Compound, Space group, Functional, Result, measured
CuBe2GaSe4, I-4, DFT-r2SCAN, magnetic moment 0.00 μ_B/atom, -
orthorhombic MgGeN2, -, DFT-HSE06, calculated minimum direct band gap 4.15 eV; calculated E_g (with SOC) 4.15 eV, "MgGeN2 (Pna21): band gap 4.28 eV (film, optical transmittance)"
Ni2O(SO4), I41/amd, r2SCAN+U, maximum altermagnetic splitting ΔE_max 0.54 eV; average altermagnetic spin splitting 0.115 eV; energy gain of the most stable altermagnetic configuration over the lowest non-altermagnetic one 0.6 meV per magnetic atom, -
Rb2Se2O5, P1, DFT-r2SCAN, ρ 3.57 g/cm³; decomposition energy (negative if stable) -10 meV per atom; cohesive energy E_c 3.64 eV atom⁻¹, -
SrCaAl2Si2N6, P1, the RPA on formation and cohesion (on r2SCAN's orbitals), RPA cohesive energy 5.35 eV atom⁻¹; E_f (RPA) -1.42 eV atom⁻¹, -
Mn3Se2S4, Pbca, DFT-HSE06, volume 20.1 Å³/atom, -
Sr3Au8, Immm, MS2, E_f -0.52 eV atom⁻¹, -
B2 YIr, Pm-3m, DFT-r2SCAN, volume 19.9 Å³/atom, volume 19.65 Å³/atom (diffraction)